With r²SCAN, we obtain for antimony selenide (P2<sub>1</sub>/m, #11) a volume of 29.8 Å³ per atom. When Sb2Se3 (Pnma) is measured, the volume is 27.09 Å³/atom (diffraction).